Simulation summary

| Formula | Space group | System | Theory | Remark | Result | experiment |
|---|---|---|---|---|---|---|
| zinc telluride (ZnTe) | F-43m | Sc_{Zn}, on 1 of 16 sublattice sites | PBEsol | - | substitution energy -0.12 eV | - |
| PdRu3Zr2Si3 | Amm2 | (110) facet, 7.1 Å thick layer | r2SCAN | - | work function 4.10 eV | - |
| orthorhombic copper germanate | - | N_{O} (3-fold site), on 1 of 18 sublattice sites | r2SCAN+D3(BJ) | not the ground state | largest spin moment on one atom 0.765 μB | - |
| Ir5MnMg2B2 | P4/mbm | neutral Ir_{Mn}, 40-atom host supercell, chemical potentials taken from the elemental phases | PET-OMat-S (machine-learned potential) | not the ground state | formation energy 1.19 eV | - |
| LuO2 | C2/m | (010) facet, 5.3 Å thick layer | r2SCAN | - | electron affinity 1.48 eV | - |
| BaAgO2 | P4/mmm | - | mBEEF | - | density of states within about 0.4 eV of the Fermi level 0.159 states/eV per atom | - |
| Al5Ni2La | Immm | (010) facet, 17.5 Å thick layer | PBEsol | - | work function 4.03 eV | - |
| VBa2O4 | P21/c | P_{O} (site 3 of 4), on 1 of 16 sublattice sites | r2SCAN+rVV10 | - | net spin moment of the cell 3 μB; largest spin moment on one atom 0.741 μB | - |
| WNb4HfC4 | P-1 | - | MS0 | - | density of states within about 0.4 eV of the Fermi level 0.401 states/eV per atom | - |
| Au3Cu | I4/mmm | - | EAM (force field) | - | volume 15.7 Å³/atom | Au3Cu (Pm-3m): volume 15.76 Å³/atom (diffraction) |
| Cs4Rb2SbBi | P-6m2 | Ba_{Cs} (next to 1 Bi, 4 Cs, 3 Rb and 3 Sb), on 1 of 16 sublattice sites | PET-OMAD-S+D3(BJ) (machine-learned potential) | - | substitution energy -0.31 eV | - |
| RhNbAs2 | Pnma | (100) facet, 8.5 Å thick layer | r2SCAN | - | work function 4.68 eV | - |
| Mn2TaHf | P4/mmm | (110) facet, 6.5 Å thick layer | HSE06 | - | magnetic moment 0.95 μB/atom | - |
| orthorhombic BeSiN2 | Pna21 | (100) surface, 5.0 Å film | BEEF-vdW | - | ionization potential 5.94 eV | - |
| WZn2O4 | C2/c | (001) facet, 8.7 Å thick layer | PBEsol | doubtful: the cells may differ in a second way, such as a distortion that only some of them made, so their differences needn't come from the stated change | calculated smallest direct gap 1.708 eV | - |
| Pd2Ge3 | Pnma | (001) facet, 9.5 Å thick layer | optB88-vdW | - | work function 4.70 eV | - |
| NbVCo2Ge2 | Pm | neutral Nb-on-V antisite (site 2 of 4), 48-atom cell, from the pure elements | PBEsol | - | formation energy -0.40 eV | - |
| ZnTi2N MAX phase | - | Sb_{Zn}, on 1 of 8 sublattice sites | HSE06 | - | density of states within about 0.4 eV of the Fermi level 0.330 states/eV per atom | - |
| InPt2Sc | P4/mmm | (110) facet, 12.1 Å thick layer | HSE06 | - | calculated band gap 0.00 eV | - |
| Zn2SiGeP4 | I-4 | - | HSE12s | - | longitudinal speed of sound in a polycrystal 6.608 km/s; transverse speed of sound in a polycrystal 3.879 km/s; elastic Debye temperature 474.7 K | - |
| HgMnRb2Cl6 | Fm-3m | - | LDA | not the ground state | largest spin moment on one atom 4.468 μB | - |
| Ta2RuN3 | P-62m | (10-10) surface, 13.3 Å film | mBEEF | - | work function 4.73 eV | - |
| Al3Ga5Se7S | P3m1 | P_{Se} (site 3 of 7), with 3.57% phosphorus | DD-r2SCANH | - | calculated gap between filled and empty levels 0.962 eV; net spin moment of the cell 1 μB; largest spin moment on one atom 0.337 μB | - |
| ReIr4 | I4/m | - | MACE-MPA-0 (machine-learned potential) | - | elastic constant C44 267.3 GPa; Poisson's ratio (Hill average) 0.254; longitudinal speed of sound in a polycrystal 5.712 km/s; transverse speed of sound in a polycrystal 3.278 km/s; elastic Debye temperature 444.5 K | - |
| Ni2HfSi2 | I4/mmm | Sb_{Ni}, on 1 of 10 sublattice sites | r2SCAN+rVV10 | - | density of states within about 0.4 eV of the Fermi level 0.365 states/eV per atom | - |
| Fe4MnW | F-43m | Bi_{W}, on 1 of 4 sublattice sites | PBEsol | - | density of states within about 0.4 eV of the Fermi level 1.073 states/eV per atom; spin polarisation near the Fermi level -15.83 %; net spin moment of the cell 38.66 μB; largest spin moment on one atom 3.050 μB | - |
| In2YBa | P4/mmm | neutral Y_{In}, supercell of 32 atoms | r2SCAN+SOC | - | density of states within about 0.4 eV of the Fermi level 0.716 states/eV per atom | - |
| InCuSTe | Cc | (010) facet, 8.2 Å thick layer | WC | doubtful: it includes the strain energy of another functional's geometry | surface energy 0.41 J/m2 | - |
| WTi | Pmmn | neutral Ti_{W} (next to 12 Ti and 2 W), supercell of 32 atoms | r2SCAN | - | density of states within about 0.4 eV of the Fermi level 1.150 states/eV per atom | - |
| CdAg2SiSe4 | I-42m | - | r2SCANh | - | calculated widest gap near the Fermi level 1.349 eV; calculated gap between filled and empty levels 1.349 eV | - |
| Ni3RhLa2Si4 | P-4m2 | neutral v_{Si} (site 1 of 3), supercell of 30 atoms | r2SCAN | - | mean outward shift of the defect site's first shell of neighbours 0.047 Å; largest shift of a host atom 0.115 Å | - |
| NaSrAs | F-43m | (110) surface, 15.1 Å film | r2SCAN | - | calculated band gap 1.26 eV | - |